Task: estimate the HSEsol result for ScHF2 [No. 123].
Answer: computed band gap 4.70 eV

Task: estimate the r2SCAN0 result for GaIn3Cu4O8 [No. 10] (at 12 GPa).
Answer: computed band gap 3.07 eV

Q: What does PBEsol give for Ge2ZrTiO6 [No. 160] (-2.4% uniaxial strain along [0001])?
A: The computed band gap is 2.39 eV.

Task: estimate the r2SCAN+D3(BJ) result for MgSnO2 [Pm] (at 7.5 GPa).
Answer: computed band gap 1.00 eV

Q: What does HSE06 give for AgGaSSe [C2] (I212121 order)?
A: The computed band gap is 1.64 eV.
Experiment gives AgGaSSe (alloy, I-42d) a band gap of 2.33 eV (nanostructure, UV-vis absorption edge extrapolation).

Q: What does HSE06@PBE give for HgCd5S2Se4 [No. 156] (+2.4% biaxial strain in the (0001) plane, other dimensions held)?
A: The computed band gap is 0.97 eV.

Q: What does HSEsol give for Ga3SbAs2 [No. 119]?
A: The computed band gap is 0.47 eV.

Q: What does r2SCAN0 give for CuNaSe [No. 129]?
A: The computed band gap is 2.20 eV.

Q: What does rev-vdW-DF2 give for Ge2Y2Te5 [No. 164] (-3% biaxial strain in the (0001) plane)?
A: The computed band gap is 0.89 eV.

Q: What does TPSS give for Ti2SiGe [No. 47] (-0.5% biaxial strain in the (001) plane)?
A: The computed band gap is 0.00 eV.

Q: What does GW (G₀W₀@PBE) give for LiRbS2 [No. 156]?
A: The computed band gap is 3.10 eV.

Q: What does LDA give for Na4Mg2SeS3 [Fmm2]?
A: The computed band gap is 2.42 eV.

Q: What does HSE06@PBE give for GaInO3 [No. 161] (+1.6% biaxial strain in the (11-20) plane)?
A: The computed band gap is 3.13 eV.
Experimentally, unstrained GaInO3 (β-Ga2O3 type, C2/m) has a band gap of 3.3 eV (approximate).

Q: What does WC give for cubic lead hafnate [No. 221]?
A: The computed band gap is 2.37 eV.
When PbHfO3 (perovskite, Pbam) is measured, the band gap is 3.4 eV (optical measurement).

Task: estimate the r²SCAN result for Ge3SiO8 [No. 5] (+1.6% biaxial strain in the (010) plane).
Answer: computed band gap 4.27 eV

Task: estimate the PBE0 result for SnGe4Si [No. 156] (-2.25% biaxial strain in the (11-20) plane).
Answer: computed band gap 0.00 eV

Task: estimate the HSE06 result for AlGaN2 [No. 160].
Answer: computed band gap 3.82 eV

Task: estimate the LDA result for Sn4S4Se3Te [Pm] (on the lattice of W4S4Se3Te).
Answer: computed band gap 0.00 eV

Task: estimate the HSE06@PBE result for a sheet of Sn2SSe (+1.6% uniaxial strain in its plane, at right angles to a shortest lattice vector).
Answer: computed band gap 1.45 eV

Q: What does r²SCAN give for BaSrTi2O6 [P4/mmm]?
A: The computed band gap is 2.22 eV.
As measured, Ba0.5Sr0.5TiO3 (alloy, Pm-3m) has an optical gap of 3.05 eV (film, spin-coated at 5500 rpm on Si(100), annealed 850 C, reflectance Tauc plot).

Task: estimate the PBE+D4 result for CuInO2 (copper indium oxide) [No. 33] (at 8 GPa).
Answer: computed band gap 0.37 eV

Task: estimate the HSE06 result for CuCl (copper(I) chloride) [No. 141] (+2.4% uniaxial strain along [100]).
Answer: computed band gap 2.80 eV
In experiments on unstrained CuCl (F-43m), the band gap is 3.35 eV.

Task: estimate the PBE+D3(BJ) result for Ga4TeSe2S [P3m1].
Answer: computed band gap 0.55 eV

Task: estimate the SCAN result for Nb2TaC3 [No. 155].
Answer: computed band gap 0.00 eV

Q: What does PBE0+D3(BJ) give for Mg3Cd2O5 [Immm] (+3% biaxial strain in the (001) plane) (remark: doubtful: the step to a band edge, which was taken from another method's bands, may not hold here)?
A: The computed band gap is 3.51 eV.

Q: What does B3LYP give for Si3Ge2Sn [No. 156] (+1% biaxial strain in the (0001) plane)?
A: The computed band gap is 1.29 eV.

Q: What does r2SCAN+D3(BJ) give for SnCuAuAg [No. 156]?
A: The computed band gap is 0.00 eV.

Q: What does vdW-DF2 give for ZnCdLi2F6 [No. 146] (-0.5% biaxial strain in the (11-20) plane)?
A: The computed band gap is 3.97 eV.

Task: estimate the HSE06 result for a free-standing 2D crystal of VSSe (+1% biaxial strain in its plane).
Answer: computed band gap 0.80 eV

Q: What does HSE06 give for Ga6PAs5 [Cm]?
A: The computed band gap is 1.56 eV.

Task: estimate the HSE06 result for a free-standing 2D crystal of Si3C5.
Answer: computed band gap 1.65 eV

Task: estimate the MS2 result for a free-standing 2D crystal of WHfS2Se2.
Answer: computed band gap 0.00 eV